Computed values

SrRh4P3 (P4/mmm)
functional: r2SCAN+SOC
volume per atom: 17 Å^3/atom

YCuSTe (R$\bar{3}$m)
functional: BEEF-vdW
volume per atom: 24 Å^3/atom

AlInO$_{2}$ (I4mm), uniaxially strained by -1% along [110]
functional: PBEsol
strain energy: 1.155 meV/atom
uniaxial tensile stress (negative in compression): -2.566 GPa

CdHg2Zn2Te5 (R3m)
functional: HSE06
calculated E$_{g}$: 0.9 eV

NaBiS2 (Pm)
functional: WC
remark: doubtful: the gap is so narrow that the bands may be crossed or inverted
calculated E$_{g}$: 0.1 eV
experiment: NaBiS2 (alloy, Fm-3m): band gap 1.4 eV (nanostructure, optical absorption)

LuGaTe$_{3}$ (Cmc2$_{1}$), in the unit cell of ScGaTe$_{3}$
functional: HSE06+D3(BJ)
calculated E$_{g}$: 0.8 eV

Ba$_{4}$Hg (I4/m)
functional: HSE06
volume per atom: 54 Å^3/atom

O3-LCO, uniaxial [1-100] strain of +3.6%, laterally clamped
functional: PET-MAD-S 1.6+D3(BJ) (machine-learned potential)
strain energy: 10.89 meV/atom
uniaxial tensile stress (negative in compression): 12.21 GPa